First-principles data

## orthorhombic ordered W0.5Mo0.5Al in Pmmm, orthorhombic
optB88-vdW results
cell volume per atom: 16 Å³/atom

## Zn3S2Se in R3m
DFT (r2SCAN) results
cell volume per atom: 21 Å³/atom

## monoclinic InAl7N5AsP2 in Pm, monoclinic
DFT (PBEsol) results
cell volume per atom: 14 Å³/atom

## cubic Sc2RuPd in Fm-3m, cubic
r2SCAN+SOC results
cell volume per atom: 17 Å³/atom

## BaAgAl6 in P4/mmm
DFT (PBEsol) results
cell volume per atom: 21 Å³/atom

## Ba2SrSnO in P4/mmm
PET-OMAD-S (machine-learned potential) results
cell volume per atom: 30 Å³/atom

## monoclinic ordered Hf0.25Zr0.25Ti0.5NiGe in Pm, monoclinic
hybrid DFT (HSE06) results
cell volume per atom: 16 Å³/atom

## 2H-SnS2 in P-3m1
rVV10 results
cell volume per atom: 24 Å³/atom

## PbS2 in I4/mcm
DFT-LDA results
cell volume per atom: 23 Å³/atom

## BaAu2Sn2 in I4/mmm
HSE12s results
cell volume per atom: 27 Å³/atom
measured: BaAu2Sn2 (P4/nmm): volume 25.76 Å³/atom (273 K, diffraction)

## hexagonal WRu2 in P63/mmc, hexagonal
PET-OMat-S (machine-learned potential) results
cell volume per atom: 15 Å³/atom

## cubic Mg2SiO4 in Fd-3m, cubic
r2SCAN+D3(BJ) results
cell volume per atom: 9 Å³/atom
measured: volume 9.36 Å³/atom (diffraction)

## tetragonal RhPtNi2Ge2 in P4mm, tetragonal
DFT (PBEsol) results
cell volume per atom: 13 Å³/atom

## tetragonal IrPtSn4 in P4/mmm, tetragonal
HISS+SOC results
cell volume per atom: 21 Å³/atom

## Li3Zr3PdPt2Ga3 in Imm2
DFT (r2SCAN) results
cell volume per atom: 16 Å³/atom

## tetragonal TiNbO4 in I-4m2, tetragonal
r2SCAN-L results
cell volume per atom: 12 Å³/atom

## YNiGe in P63/mmc
DFT (r2SCAN) results
remark: doubtful: it relaxed to a cell whose proportions differ from the given one's by over 8%
cell volume per atom: 19 Å³/atom

## hexagonal HfTi2S3 in P-62c, hexagonal
mBEEF results
cell volume per atom: 16 Å³/atom

## rhombohedral SnZnTe2 in R3m, rhombohedral, external pressure of 1 GPa
rVV10 results
cell volume per atom: 33 Å³/atom

## monoclinic Pb4SnS5 in C2/m, monoclinic
PET-MAD-S 1.6 (machine-learned potential) results
cell volume per atom: 26 Å³/atom

## triclinic PdPtS4Cl4 in P-1, triclinic
HSE06+D3(BJ) results
cell volume per atom: 20 Å³/atom

## trigonal MgCd2SSe2 in P3m1, trigonal
DFT (r2SCAN) results
cell volume per atom: 21 Å³/atom

## rhombohedral ordered Mg0.4Cd0.2Zn0.4Te in R3m, rhombohedral
DFT (r2SCAN) results
cell volume per atom: 32 Å³/atom

## tetragonal CaNi4GeP2 in P4/mmm, tetragonal
DFT (PBEsol) results
cell volume per atom: 14 Å³/atom

## trigonal CdZn5S4Se2 in P3m1, trigonal, external pressure of 1 GPa
DFT (r2SCAN) results
cell volume per atom: 21 Å³/atom

## IrO2 in P42/mnm, -3% uniaxial strain along [001]
MS-B86bl results
cell volume per atom: 11 Å³/atom
measured: unstrained IrO2 (P42/mnm): volume 10.68 Å³/atom (diffraction)

## rhombohedral Sc2Rh3Ge in R-3m, rhombohedral
DFT (r2SCAN) results
cell volume per atom: 16 Å³/atom

## rhombohedral ordered In0.4Ga0.2Al0.4N in R3m, rhombohedral, -1% uniaxial deformation along [1-100]
SevenNet-0 (machine-learned potential) results
cell volume per atom: 13 Å³/atom

## monoclinic Rb2KInBr4 in P2/m, monoclinic
MACE-MPA-0 (machine-learned potential) results
cell volume per atom: 40 Å³/atom

## D022 VPd3 in I4/mmm, tetragonal
DFT (PBEsol) results
cell volume per atom: 14 Å³/atom
measured: volume 14.34 Å³/atom (diffraction)

## cubic ScPtSn in F-43m, cubic
DFT (PBEsol) results
cell volume per atom: 21 Å³/atom
measured: ScPtSn (P-62c): volume 19.13 Å³/atom (diffraction)

## orthorhombic HfCrPt4 in Pmmm, orthorhombic
PET-OMat-S (machine-learned potential) results
remark: not the ground state
cell volume per atom: 16 Å³/atom